Simulation summary

| Compound | Symmetry | System | expt. | Method | Result |
|---|---|---|---|---|---|
| ZrRu2O5 | Pnma | - | - | r²SCAN | magnetic moment 0.00 μB/atom |
| Sn2W3O8 | R3m | spin-restricted | - | r2SCAN+rVV10 | formation enthalpy -1.91 eV/atom |
| Sr2ScO3Cl | C2/m | - | - | r2SCAN+rVV10 | elastic shear modulus 51 GPa; Young's modulus E 127 GPa |
| full-Heusler Co2CrGe(2 1 1) | - | - | - | r2SCAN+rVV10 | specific surface energy 2.78 J/m² |
| chalcopyrite ZnSiP2 | I-42d | - | bulk modulus 97.5 GPa (powder) | LAK | B0 92 GPa |
| molybdenum pentoxide | Pmmn | - | - | r2SCAN+U | elastic shear modulus 46 GPa; Young's modulus E 122 GPa |
| Nb3V2Mn7 | R3m | - | - | r²SCAN | theoretical bandgap energy 0.00 eV |
| Nb2W6Mn | P-3m1 | - | - | r²SCAN | formation enthalpy 0.08 eV/atom |
| selenium monoxide | P21 | - | - | r2SCAN+rVV10 | theoretical min. direct gap 1.21 eV |
| Fe5CoPd2N2 | I4/mmm | - | - | r²SCAN | mass per unit volume 8.50 g/cc; energy relative to the most stable decomposition products 20 meV per atom; cohesive energy Ec 4.73 eV/atom; D(EF) 0.51 per eV per atom |
| VCr2C(1 1 2) | Cmcm | spin-restricted | - | r²SCAN | specific surface energy 3.32 J/m² |
| Zr2TiMo4CrN3 | P4/mmm | - | - | r²SCAN | theoretical bandgap energy 0.00 eV |